Simulation summary

Task: estimate the GGA-PBE result for Sn5Sb (Cm).
Answer: energy of formation 0.04 eV per atom

Q: What does GGA-PBEsol give for CsCl-type rubidium bromide (Pm-3m) (remark: without LO-TO splitting)?
A: The top optical phonon is 75 cm⁻¹.
In experiments on RbBr (Fm-3m), the highest zone-centre phonon is 88 cm⁻¹ (film, far-infrared transmission).

Task: estimate the PBEsol0 result for AlAs<sub>3</sub>GaIn (P3m1) (on the lattice of InGaAlSb3).
Answer: calculated band gap 0.65 eV

Q: What does GGA-PBE give for AlGa<sub>2</sub>Sb<sub>3</sub> (P3m1) (remark: doubtful: the gap is so narrow that the bands may be inverted)?
A: The mean electron mass is 0.02 electron masses.

Q: What does PBE+D3(BJ) give for Pt<sub>4</sub>SSe<sub>3</sub>Te<sub>4</sub> (P3m1) (+1% uniaxial strain along [0001])?
A: The volume is 21.5 Å³ per atom.

Q: What does GGA-PBEsol give for layered perovskite MoO<sub>4</sub>Sr<sub>2</sub> (I4/mmm) (-2.4% uniaxial strain along [110])?
A: The density of states within about 0.2 eV of the Fermi level is 0.330 states/eV per atom, the energy relative to the unstrained cell is 4.448 meV/atom and the uniaxial stress, positive in tension is -4.260 GPa.

Q: What does PBE+D3(BJ) give for Bi3SbSe3Te3 (Pm)?
A: The hole mass (harmonic mean over directions) is 0.097 m_e.

Task: estimate the GGA-PBE result for rock-salt SnTe (Fm-3m) (at 3 GPa).
Answer: volume 30.6 Å³ per atom
In the lab, SnTe (Fm-3m) at ambient pressure shows a volume of 31.11 Å³/atom (diffraction).

Task: estimate the PET-OMAD-S (machine-learned potential) result for Al<sub>5</sub>NP<sub>4</sub> (Imm2) (remark: without LO-TO splitting).
Answer: top optical phonon 636 cm⁻¹

Q: What does rev-vdW-DF2 give for super-tetragonal bismuth ferrite (-1.5% biaxial strain in the (001) plane)?
A: The calculated band gap is 0.27 eV.

Task: estimate the GGA-PBEsol result for 3C-silicon carbide (+2% biaxial strain in the (111) plane, other dimensions held).
Answer: static permittivity 10.6
In the lab, unstrained SiC (zincblende, F-43m) shows a static permittivity of 9.72 (low frequency).

Task: estimate the PBE+D3(BJ) result for GaInTe<sub>2</sub> (R3m).
Answer: energy of formation -0.28 eV per atom